Calculated properties

Compound & Symmetry & System & experiment & Method & Remark & Result \\
\hline
Si3C2Ge & Imm2, orthorhombic & - & - & r²SCAN & doubtful: it includes the strain energy of another functional's geometry & ΔH_f 0.1 eV atom⁻¹ \\
GeBi2Sb2Se7 & P3m1, trigonal & point defect Sn_Bi (site 1 of 2), 1 out of 6 & - & HSE03 & doubtful: the step to a band edge, which was taken from another method's bands, may not hold here & calculated energy separation between the highest filled and lowest empty states 0.000 eV \\
Cu2GaAlO4 & P-3m1 & (11-20) surface, 7.4 Å film & - & GGA-PBEsol & - & electron affinity χ 3.9 eV \\
BN & - & point defect Si_B in a sheet, 25% Si doping & - & revPBE+D3(BJ) & - & total magnetization of the cell 1 μ_B; maximum local spin moment 0.099 μ_B \\
TiSe & Pnma, orthorhombic & (001) face, d_slab = 12.3 Å & - & PET-OMat-S (machine-learned potential) & - & E_surf 0.9 J/m^2 \\
Be3ZnSTeSe2 & Cm, monoclinic & (010) face, d_slab = 7.6 Å & - & r2SCAN+D4 & - & calculated minimum direct band gap 2.429 eV \\
α-SnS & - & - & band gap 1.1 eV & HSEsol & - & calculated band gap 1.3 eV \\
BaSnS2 & P21/c, monoclinic & (010) face, d_slab = 18.7 Å & - & GGA-PBE & - & ionization potential (IP) 3.9 eV \\
FeCoSi2 & P21 & - & - & GGA-PBEsol & - & maximum local spin moment 0.661 μ_B \\
Co2HfSi2 & I4/mmm & - & - & GGA-PBEsol & - & ΔH_f -0.8 eV atom⁻¹ \\
2H-WTe2 & P63/mmc & - & WTe2 (1T' monolayer, Pmn21): band gap 0.06 eV (monolayer, film, doped, ARPES) & LDA (VWN) & - & calculated band gap 0.8 eV \\
Ca2Ir3O8 & R-3m, rhombohedral & - & - & SevenNet-0 (machine-learned potential) & - & G_VRH 27.82 GPa; VRH-averaged elastic modulus E 76.48 GPa; elastic constant C11 189.6 GPa; elastic constant C12 123.1 GPa; elastic constant C13 67.27 GPa; elastic constant C33 102.7 GPa \\
W3Mo2 & C2/m, monoclinic & - & - & r²SCAN & - & shortest nearest-neighbor distance 2.739 angstrom \\
CoNiGeSi & P21, monoclinic & (100) face, d_slab = 4.6 Å & - & GGA-PBE & - & DOS near E_F (about ±0.2 eV) 0.674 states/eV per atom \\
HfSSe & - & neutral point defect V_Se in a sheet, 36-atom cell, μ_i = μ_i(pure element) & - & GGA-PBE & - & E_form 2.9 eV \\
Au3CuSn4 & C2/m, monoclinic & - & - & PET-OMAD-S (machine-learned potential) & - & softest optical mode frequency at q = 0 (negative if unstable) 39.23 cm⁻¹ \\
Ta2O5 & Cmmm, orthorhombic & (010) face, d_slab = 19.5 Å & - & GGA-PBEsol & - & ⟨d_NN⟩ 1.930 angstrom; film thickness (nucleus to nucleus) 17.52 angstrom; shortest nearest-neighbor distance 1.880 angstrom \\
FeOCl-type TiNI & - & - & a = 3.941, b = 3.515, c = 8.955 Å (on the paper's own axes) & PBE+D3(BJ) & - & unit cell dimension a 3.506 angstrom; unit-cell edge length b 3.945 angstrom; unit-cell edge length c 8.861 angstrom; density 5.116 g/cm^3; ⟨d_NN⟩ 2.273 angstrom; average spacing between neighboring layers 8.861 angstrom \\
Ti5CN4 & I4/m, tetragonal & - & - & GGA-PBE & - & unit cell dimension a 6.744 angstrom; unit-cell edge length c 4.267 angstrom \\
Rh2As & Fm-3m & Sb substituting for As, 1 in 8 & - & r²SCAN & - & substitutional energy 0.6 eV \\
wurtzite AlAs & P63mc & neutral As vacancy, 36-atom cell, Al-rich & - & PET-OMat-S (machine-learned potential) & - & E_form 2.8 eV \\
Si2COS & Cc, monoclinic & neutral point defect V_C, supercell of 30 atoms & - & HSE06@PBE & - & calculated widest band gap in the vicinity of the Fermi level 2.922 eV; calculated energy separation between the highest filled and lowest empty states 2.922 eV \\
MoSSe & Cm, monoclinic & 2D sheet, 1-layer slab & - & HSE06@PBE & doubtful & electron affinity χ 3.3 eV \\
Ga5N2PSb2 & Cm, monoclinic & - & - & GGA-PBE & - & Sb–neighbour distance averaged over the 4 closest atoms 2.646 angstrom \\